Calculated properties

compound & space group & case & method & result & observed \\
\hline
GaTaSeCl$_{4}$ & C2 & uniaxially strained by -3% along [100], zero transverse strain & DFT-HSE06 & calculated smallest direct gap 2.547 eV & - \\
Ga$_{2}$In$_{2}$S$_{5}$Se & C2 & uniaxially strained by -4.5% along [100], zero transverse strain & DFT (LDA) & calculated smallest direct gap 0.294 eV & - \\
Ga$_{2}$SeS & R3m & -1% (0001) biaxial strain & HSE06+D3(BJ) & calculated smallest direct gap 2.514 eV & - \\
Ga$_{2}$Sb$_{2}$TeS$_{3}$Se$_{2}$ & P1 & - & evGW@r2SCAN & calculated smallest direct gap 2.670 eV & - \\
ZnLiCsSe$_{2}$ & I$\bar{4}$m2 & fixed CsLiZnS$_{2}$ cell & DFT-HSE06 & calculated smallest direct gap 3.408 eV & - \\
V$_{2}$Ca$_{2}$O$_{7}$ & C2/m & - & DFT-HSE06 & calculated smallest direct gap 4.935 eV & V2Ca2O7 (P-1): band gap 2.67 eV (powder, UV-visible absorption edge) \\
HgZn3S4 & R3m & - & DD-RSH-CAM & calculated smallest direct gap 2.291 eV & - \\
In2AlP3 & P3m1 & - & HISS & calculated smallest direct gap 2.431 eV & - \\
ZnMg$_{2}$O$_{3}$ & Immm & at 8 gigapascals & DD-RSH-CAM & calculated smallest direct gap 7.313 eV & - \\
SiGe & R-3m & +3% biaxial strain in the (11-20) plane & HLE16 & calculated smallest direct gap 0.424 eV & - \\
RbAuSe & Cmcm & - & GW (G₀W₀@PBE) & calculated smallest direct gap 3.242 eV & - \\
ε-InSe & - & under +3.38% shear between [1$\bar{1}$00] and [0001] & HSE06+D3 & calculated smallest direct gap 1.216 eV; energy relative to the unstrained structure 0.567 meV per atom; shearing stress (τ) 0.172 GPa & unstrained InSe (P-6m2): band gap 1.31 eV (4 K, near-band-edge photoluminescence peak) \\
Lu$_{2}$O$_{2}$S & P$\bar{3}$m1 & - & DFT-HSE06 & calculated smallest direct gap 4.234 eV & optical gap 4.48 eV (at an unstated temperature, by diffuse reflectance, on a powder) \\
Sr$_{3}$As$_{2}$ & P$\bar{3}$m1 & fixed Sr$_{3}$P$_{2}$ cell & DFT-HSE06 & calculated smallest direct gap 1.660 eV & - \\
ScAlO3 & R-3c & - & r2SCANh & calculated smallest direct gap 5.457 eV & - \\
In4GaAl3As8 & I-4m2 & - & HISS+SOC & calculated smallest direct gap 1.418 eV & - \\